strontium orthostannate (P4_2/ncm), Si at the O position (site 1 of 3), 1 of 16 replaced / r2SCANh (remark: doubtful: the moment doesn't fit the electron count, so bands are partly filled on this k-mesh) / calculated largest spacing between adjacent energy levels near the Fermi level: 0.364 eV / calculated ε(lowest unoccupied) − ε(highest occupied): 0.000 eV / cell spin magnetic moment: 1.5 Bohr magnetons / largest local magnetic moment (spin contribution): 0.119 Bohr magnetons [lab value: undoped Sr2SnO4 (Cmce): optical gap = 4.6 eV (roughly, at an unstated temperature, by optical absorption)]
MoNiCu (P-6m2) / DFT-LDA (remark: doubtful: it includes the strain energy of another functional's geometry) / enthalpy of formation: 0.03 eV atom⁻¹